Computed values

- orthorhombic Pd$_6$AuGa$_2$ (Fmmm): r2SCAN meta-GGA mean Bader effective charge Q$_B$ of Pd -0.20 e, mean Bader effective charge Q$_B$ of Au -0.27 e, mean Bader effective charge Q$_B$ of Ga 0.74 e
- tetragonal UGeS (P4/nmm): r2SCAN meta-GGA largest magnetic moment from the spin density integrated over an atomic sphere 2.21 Bohr magnetons [lab value: ordered moment = 1.26 μB (for U, 4 K, neutron powder diffraction)]
- tetragonal ZrRuIn$_5$ (P4/mmm): r2SCAN meta-GGA Zr-site V$_{zz}$ -3.12 ×10²¹ V/m², electric field gradient asymmetry η at the zirconium nucleus 0.00, magnitude of the Zr quadrupole coupling constant 13.3 MHz, frequency of the uppermost Zr NQR line 3.98 MHz, Ru-site V$_{zz}$ 1.92 ×10²¹ V/m², electric field gradient asymmetry η at the ruthenium nucleus 0.00
- monoclinic Ba$_3$AsN (C2/m): r2SCAN+rVV10 electron effective mass m$_n$* (density of states) 0.60 m_e, conduction band effective density of states N$_c$ at room temperature 1.2e+19 cm⁻³, energy of the next conduction band above the lowest one 0.02 eV, hole effective mass m$_p$* 0.40 m_e, m$_{dh}$* 0.40 m_e, VB effective density of states at room temperature 6.3e+18 cm⁻³